Simulation summary

| crystal | space group | case | functional | mean atomic volume [Å3/atom] | measured |
|---|---|---|---|---|---|
| HgCd5S2Te4 | P3m1 | - | PET-OMat-S (machine-learned potential) | 32.9 | - |
| Cd3Zn2Se2Te3 | Imm2, orthorhombic | - | DFT-r2SCAN | 29.8 | - |
| CrNb2AlC3 | R3m, rhombohedral | - | DFT-PBEsol | 10.9 | - |
| BaScAuTe3 | Cmcm, orthorhombic | (001) biaxial strain, ε = -2.4% | DFT-r2SCAN | 29.7 | - |
| MoPtSe2Te2 | P-3m1, trigonal | - | r²SCAN+rVV10 | 23.9 | - |
| Ga3AlSbAs3 | P3m1, trigonal | - | GFN1-xTB (tight binding) | 24.6 | - |
| CuRh5Al9 | R3, rhombohedral | at 6 GPa | MACE-MPA-0 (machine-learned potential) | 15.0 | - |
| GdSiO | C2/m, monoclinic | - | SevenNet-0 (machine-learned potential) | 17.6 | - |
| wurtzite-stannite Cu2ZnSnS4 | - | (010) biaxial strain, ε = -1.2% | DFT-PBEsol | 19.2 | unstrained Cu2ZnSnS4 (I-4): volume = 20.02 Å³/atom (293 K, diffraction) |
| CSi5 | C222, orthorhombic | (010) biaxial strain, ε = +4.5% | DFT-PBEsol | 17.0 | - |
| Pd6SbTe2 | I4mm | -0.5% biaxial strain in the (001) plane | DFT-r2SCAN | 19.1 | - |
| Ba2CaTe3 | P-3m1, trigonal | - | vdW-DF-cx | 38.6 | - |